{"formula": "tetragonal Sn2ZnK2Se6", "sg": "#130", "observed": "a = 8.151, c = 19.57 Å (293 K, diffraction)", "xc": "BEEF-vdW", "cell parameter a [Å]": 8.482, "c [Å]": 20.017}